Zr2H3 (#230) by GGA-PBEsol → net magnetic moment 0.00 μB per atom
MgAlSiN3 (#9) by HSE06 → net magnetic moment 0.00 μB per atom
Ni2BeSi (Fm-3m) by r²SCAN → net magnetic moment 0.00 μB per atom
Ti2CrAl5 (#139) by GGA-PBE → net magnetic moment 0.25 μB per atom
KMn3O6 (Cmcm) by r²SCAN+U → net magnetic moment 0.00 μB per atom
Tl2PdCl4F2 (#139) by r²SCAN+rVV10 → net magnetic moment 0.00 μB per atom
LaTc4O12 (#229) by r²SCAN → net magnetic moment 0.00 μB per atom
rhombohedral CuFeO2 by GGA-PBE → net magnetic moment 0.00 μB per atom [experiment: saturation moment per atom = 1.25 μB (delafossite, rhombohedral, powder, in a saturating field, 8 K, pulsed-field magnetization)]
Mg(OH)2·H2O (#5) by vdW-DF-cx → net magnetic moment 0.00 μB per atom
Ca4AsBr5 (C2/m) by HSEsol → net magnetic moment 0.00 μB per atom
Ba4Mn3O10 (#64) by r²SCAN → net magnetic moment 0.00 μB per atom
NaNb(BO3)2 (#167) by r²SCAN → net magnetic moment 0.00 μB per atom
Pd2Cu2Au5In3 (P4/mmm) by r²SCAN → net magnetic moment 0.00 μB per atom
CsMgBr3 (#194) by r²SCAN+rVV10 → net magnetic moment 0.00 μB per atom
RbAu2As (#62) by r²SCAN → net magnetic moment 0.00 μB per atom
ThRhGe (#189) by r²SCAN → net magnetic moment 0.00 μB per atom
Ag2SO4 (#70) by r²SCAN+rVV10 → net magnetic moment 0.00 μB per atom
InCrCl3 (Cc) by r²SCAN+U+rVV10 → net magnetic moment 0.00 μB per atom
Mo2Te3Se (R3m) by r²SCAN+rVV10 → net magnetic moment 0.00 μB per atom
Ca2MgS3 (P-3m1) by r²SCAN+rVV10 → net magnetic moment 0.00 μB per atom
Ta2TcN2 (#139) by r²SCAN → net magnetic moment 0.00 μB per atom
UMn4B4 (#71) by r²SCAN → net magnetic moment 0.70 μB per atom
Mg9S8F2 (R-3m) by GGA-PBE → net magnetic moment 0.00 μB per atom
TiTaP (#189) by r²SCAN → net magnetic moment 0.17 μB per atom
Ta2V3B4 (#71) by r²SCAN → net magnetic moment 0.00 μB per atom
MgBeMnO4 (#62) by r²SCAN+U (remark: the magnetic order is undecided) → net magnetic moment 0.43 μB per atom
LiTbPd6 (#225) by r²SCAN (remark: 4f moments left out) → net magnetic moment 0.00 μB per atom
K2WO4 (#12) by GGA-PBE → net magnetic moment 0.00 μB per atom
NaMnF4 (#109) by r²SCAN → net magnetic moment 0.67 μB per atom
NbO2Cl (Cmcm) by r²SCAN+rVV10 → net magnetic moment 0.00 μB per atom
GdPdAs (#160) by r²SCAN (remark: the magnetic order is undecided) → net magnetic moment 0.78 μB per atom
LiMgNiF6 (#35) by r²SCAN+U (remark: the magnetic order is undecided) → net magnetic moment 0.00 μB per atom